tetragonal MgHgSe2 [I-42d], ε_[001] = +1%, uniaxial | GGA-PBEsol (remark: without LO-TO splitting) | highest-frequency Γ mode without LO–TO splitting 285 cm⁻¹
hexagonal MnIn [P6/mmm], ε_[11-20] = +2%, uniaxial | r²SCAN (remark: without LO-TO splitting) | highest-frequency Γ mode without LO–TO splitting 248 cm⁻¹
orthorhombic Ca2InNi2 [Immm] | PET-OMat-S (machine-learned potential) (remark: without LO-TO splitting) | highest-frequency Γ mode without LO–TO splitting 195 cm⁻¹
rhombohedral ScAlPAs [R3m] | r²SCAN (remark: without LO-TO splitting) | highest-frequency Γ mode without LO–TO splitting 422 cm⁻¹
trigonal Pd2Ga3 [P-3m1], at the lattice parameters of Pd2Al3 | r²SCAN (remark: without LO-TO splitting) | highest-frequency Γ mode without LO–TO splitting 228 cm⁻¹
rhombohedral In4AlP3As2 [R3m] | PET-MAD-S 1.6 (machine-learned potential) (remark: without LO-TO splitting) | highest-frequency Γ mode without LO–TO splitting 433 cm⁻¹
KAgTe [P63/mmc] | SevenNet-l3i5 (machine-learned potential) (remark: without LO-TO splitting) | highest-frequency Γ mode without LO–TO splitting 134 cm⁻¹
ZrTi4HfN6 [P3m1] | GGA-PBEsol (remark: without LO-TO splitting) | highest-frequency Γ mode without LO–TO splitting 589 cm⁻¹
rhombohedral AlB3As4 [R3m], under 20 GPa | GGA-PBEsol (remark: without LO-TO splitting) | highest-frequency Γ mode without LO–TO splitting 767 cm⁻¹
rhombohedral tantalum(II) oxide [R-3m], at the lattice parameters of VO | r²SCAN (remark: without LO-TO splitting) | highest-frequency Γ mode without LO–TO splitting 721 cm⁻¹
cubic Ca4Ga6O13 [I-43m], at the lattice parameters of Ca4Al6O13 | HSE12s (remark: without LO-TO splitting) | highest-frequency Γ mode without LO–TO splitting 820 cm⁻¹
cubic Cu6In2N [Fm-3m] | LDA (remark: without LO-TO splitting) | highest-frequency Γ mode without LO–TO splitting 417 cm⁻¹
Hg2Zn3S2Te3 [R3m] | GGA-PBEsol (remark: without LO-TO splitting) | highest-frequency Γ mode without LO–TO splitting 308 cm⁻¹
monoclinic gallium orthoniobate [C2/m], (010) in-plane biaxial strain of +4.5%, no out-of-plane cell relaxation | PET-MAD-S 1.6 (machine-learned potential) (remark: without LO-TO splitting) | highest-frequency Γ mode without LO–TO splitting 825 cm⁻¹
cubic CrSn4 [Im-3m] | r²SCAN (remark: without LO-TO splitting) | highest-frequency Γ mode without LO–TO splitting 238 cm⁻¹
tetragonal LaHfCu2 [P4/mmm], at the lattice parameters of LaHfRh2 | GGA-PBEsol (remark: without LO-TO splitting) | highest-frequency Γ mode without LO–TO splitting 159 cm⁻¹
rhombohedral RbFeF6 [R-3m] | vdW-DF2 (remark: without LO-TO splitting) | highest-frequency Γ mode without LO–TO splitting 620 cm⁻¹
awaruite (Ni3Fe), ε_[110] = -1%, uniaxial | r²SCAN (remark: without LO-TO splitting) | highest-frequency Γ mode without LO–TO splitting 298 cm⁻¹
β-cristobalite SiO2 [I-42d], +3% shear strain between [110] and [001] | GGA-PBEsol (remark: without LO-TO splitting) | highest-frequency Γ mode without LO–TO splitting 1105 cm⁻¹; vs experiment: unstrained SiO2 (rutile (stishovite), P42/mnm): highest zone-centre phonon 967 cm⁻¹ (Raman scattering)
In5GaSe3S3 [P3m1], +1.5% biaxial strain in the (0001) plane | HSE06+D3(BJ) (remark: without LO-TO splitting) | highest-frequency Γ mode without LO–TO splitting 288 cm⁻¹
orthorhombic MgCd2Se2Te [Imm2] | GGA-PBEsol (remark: without LO-TO splitting) | highest-frequency Γ mode without LO–TO splitting 276 cm⁻¹
cubic IrRhZnGa [F-43m], biaxially strained by -3% in the (110) plane | MACE-MPA-0 (machine-learned potential) (remark: without LO-TO splitting) | highest-frequency Γ mode without LO–TO splitting 244 cm⁻¹
trigonal KHgInBr6 [P312] | PET-OMat-S+D3(BJ) (machine-learned potential) (remark: without LO-TO splitting) | highest-frequency Γ mode without LO–TO splitting 175 cm⁻¹
Ti2CSi MAX phase, biaxially strained by +1.5% in the (0001) plane | GGA-PBEsol (remark: without LO-TO splitting) | highest-frequency Γ mode without LO–TO splitting 631 cm⁻¹